RbAsF6 (R-3) / PBEsol / lattice constant a 7.553 Å / cell parameter along the c axis 7.501 Å / ρ<sub>calc</sub> 3.688 g/cc / ⟨d<sub>NN</sub>⟩ 1.914 Å; vs experiment: a = 7.497 Å (single crystal, single-crystal X-ray diffraction)